GGA-PBEsol gives HfMoTc2 (Fm-3m) a volume of 15.6 Å^3/atom.
r²SCAN predicts that CsB(OH)4 (P4212) (no spin) has a volume of 10.9 Å^3/atom.
r²SCAN predicts that C7KN7Pt3 (C2221) has a volume of 18.8 Å^3/atom.
r²SCAN gives GeO4Ti (I-4m2) a volume of 11.1 Å^3/atom.
r2SCAN+rVV10 predicts that Na4BaSb2 (R-3m) has a volume of 31.1 Å^3/atom.
r²SCAN predicts that BaGaOSb (Pmn21) has a volume of 26.1 Å^3/atom.
r²SCAN predicts that BBa2P2 (C2/m) has a volume of 31.9 Å^3/atom.
r2SCAN+rVV10 predicts that cubic perovskite MoNaO3 has a volume of 11.5 Å^3/atom.
r²SCAN gives F2Sn (P4212) a volume of 20.9 Å^3/atom. Experimentally, F2Sn (P212121) has a volume of 18.11 Å³/atom (diffraction).
HSE predicts that BLaMoO6 (P21) has a volume of 12.8 Å^3/atom. In the lab, BLaMoO6 (P21/c) shows a volume of 12.84 Å³/atom (173 K, diffraction).
r2SCAN+rVV10 gives KSbF6 (P42/mcm) a volume of 16.0 Å^3/atom.
r²SCAN gives B2KPd6 (P-31m) a volume of 19.7 Å^3/atom.
r²SCAN gives B2HLiO4 (P1) a volume of 9.0 Å^3/atom.
r²SCAN gives fluorite HfH2 (Fm-3m) a volume of 8.7 Å^3/atom. When HfH2 (I4/mmm) is measured, the volume is 8.77 Å³/atom (diffraction).
HSE gives B3C2CaN (Amm2) a volume of 11.4 Å^3/atom.
r²SCAN gives L12 Ag3Mg a volume of 17.5 Å^3/atom. In experiments on it, the volume is 17.34 Å³/atom (diffraction).